DFT results

Sc5Pb3 in P63/mcm was studied in BEEF-vdW, with its ensemble's spread, where its ΔHf equals -0.39 eV atom⁻¹. When Sc5Pb3 (P63/mcm) is measured, the formation enthalpy is -490.4 kJ/mol (high-temperature direct synthesis calorimetry).
Within HISS, Rh2S3 in Pbcn, orthorhombic (on the r2SCAN structure) is found to have a calculated band gap of 1.59 eV. As measured, it has a band gap of 0.8 eV (300 K, thermal activation).